At the hybrid DFT (HSE06) level, Mg2ZnCdSe4 [Cm] (+3% biaxial strain in the (010) plane, other dimensions held) shows a calculated lowest direct bandgap of 2.280 eV.
According to hybrid DFT (HSE06), GaAlPBi [P-4m2] has a calculated lowest direct bandgap of 0.363 eV.
According to DFT (PBEsol), LiYRhSb [F-43m] has a calculated lowest direct bandgap of 1.168 eV.
Measurements on unstrained CaMoO4 (I41/a) find a band gap of 3.87 eV (powder, optical band gap). At the r2SCANh level, scheelite-type CaMoO4 [I41/a] (+1% biaxial strain in the (110) plane) shows a calculated lowest direct bandgap of 4.802 eV.
At the DFT (PBEsol) level, ZnAlBSe4 [I-4] (at the lattice parameters of ZnAlBS4) shows a calculated lowest direct bandgap of 2.424 eV.
At the mBEEF level, LiC2O2 [C2/m] (ε_biax = +2% in the (010) plane, all other strains zero) shows a calculated lowest direct bandgap of 2.972 eV.
At the RS-DDH level, AgC2N3 [Cmcm] shows a calculated lowest direct bandgap of 4.994 eV.
According to HSE12s, BaAsO3 [Fm-3m] has a calculated lowest direct bandgap of 2.862 eV.